Calculated properties

According to DFT (r2SCAN), the (110) face of Sn4GeTe5 (I4, #79) (13.9 Å thick film) has an EA of 3.55 eV. At the vdW-DF2 level, the (100) face of La2Rh2Pd (Immm, #71) (9.1 Å thick film) shows a work function Φ of 3.47 eV. At the PET-MAD-S 1.6 (machine-learned potential) level, a substitutional nitrogen impurity at the arsenic site in In2AsSb (P4/nmm, #129) (1 of 8 replaced) shows a substitution energy of 2.07 eV. According to DFT (r2SCAN), Ir substituting for Sb (3-fold site) in Sb4Te3 (R-3m) (1 in 16) has an a-axis lattice constant of 4.307 angstrom, a c lattice constant of 41.84 angstrom, a doped-site bond distance d_avg, averaged over the 3 nearest neighbours of 2.692 angstrom and a ΔV_atom/V_atom of -4.036 %. At the DFT (r2SCAN) level, Al3In3P2As3Sb (Pmm2, #25) shows an electron effective mass of 0.11 m₀. At the hybrid DFT (HSE06) level, Ca2GeS4 (Fddd, #70) shows a computed Eg^dir of 3.218 eV. At the WC level, RuIr2Si2 (P-3m1, #164) (remark: doubtful: it includes the strain energy of another functional's geometry) shows a formation energy of -0.56 eV per atom. At the DFT (r2SCAN) level, Hf3TiIr2Al16 (I4mm, #107) shows a mean density of states in a window of roughly ±0.4 eV centred on EF of 0.365 states/eV per atom and a mixing energy relative to Hf2IrAl8 and Ti2IrAl8 in the P4/mmm structure of 2.028 meV atom⁻¹. According to hybrid DFT (HSE06), the (11-20) face of CsLaTe2 (R3m, #160) (4.7 Å thick film) has a surface energy γ of 0.29 J/m². At the GAM level, Te substituting for P (site 2 of 2) in Ga3PAs2 (P3m1) (16.7% Te) shows a computed HOMO-LUMO energy gap ΔEHL of 0.000 eV. According to v2-sregTM, the (100) face of CuSbSe (Pmn21, #31) (7.7 Å thick film) has a work function Φ of 4.68 eV. According to DFT-PBEsol, Mo substituting for Ti in Ti2GaN (P63/mmc) (1 in 16) has a mean density of states in a window of roughly ±0.4 eV centred on EF of 0.435 states/eV per atom. At the DFT-PBEsol level, Ti2FeCoSb2 (R3m, #160) shows a mean density of states in a window of roughly ±0.4 eV centred on EF of 0.976 states/eV per atom, a spin polarisation in the vicinity of the Fermi level of -27.55 % and a largest atomic spin magnetic moment of 0.751 Bohr magnetons. According to DFT-PBEsol, the (001) face of Pd2Al (Pnma, #62) (3.9 Å thick film) has a surface energy γ of 1.93 J/m². According to DFT-PBEsol, Ba2Zn2Al (C2/m, #12) has an a-axis lattice constant of 11.28 angstrom, a b-axis length of 4.932 angstrom and a c lattice constant of 11.34 angstrom. According to DFT (LDA), the (010) surface of In4GaAsSb4 (Imm2) (9.0 Å film) has a VBM depth below vacuum of 4.67 eV. According to DFT-PBEsol, a substitutional zirconium impurity at the aluminum site (site 1 of 2) in strontium dialuminate (C2/c, #15) (1 of 8 replaced) (remark: doubtful: differences from other cells or methods may come from unequal k-meshes, smearings or other settings) has a largest atomic spin magnetic moment of 0.224 Bohr magnetons. According to AM05, Cu4O3 (I41/amd, #141) has a mean density of states in a window of roughly ±0.4 eV centred on EF of 0.491 states/eV per atom, a spin polarisation in the vicinity of the Fermi level of 1.35 % and a largest atomic spin magnetic moment of 0.107 Bohr magnetons. Measurements on it find an ordered moment of 0.46 μB (for Cu, on Cu²⁺, the only magnetic site, by neutron diffraction, on a natural single crystal). According to SCAN+rVV10, the (001) surface of α-cristobalite SiO2 (P41212) (7.0 Å film) has a computed band gap Eg of 4.13 eV. When bulk SiO2 (hexagonal, P3121) is measured, the band gap is 8.9 eV (direct). At the EAM (force field) level, Fe2Ni3Cu (P4/mmm, #123) shows a bulk modulus B of 139 GPa. At the PET-OMAD-S (machine-learned potential) level, LaYRhCu (F-43m) shows a bulk modulus B of 82 GPa. At the hybrid DFT (HSE06) level, a (110) surface slab of indium monophosphide (ca. 10 Å thick, outermost phosphorus exchanged for antimony) shows a computed Eg^dir of 1.132 eV. At the DFT (r2SCAN) level, the (10-10) face of La3AuAl3Si2 (P-62m, #189) (6.2 Å thick film) shows a work function Φ of 2.44 eV. At the rev-vdW-DF2 level, the (10-11) face of Sc2Hf3N4 (P-3m1, #164) (10.8 Å thick film) shows a mean density of states in a window of roughly ±0.2 eV centred on EF of 0.346 states/eV per atom.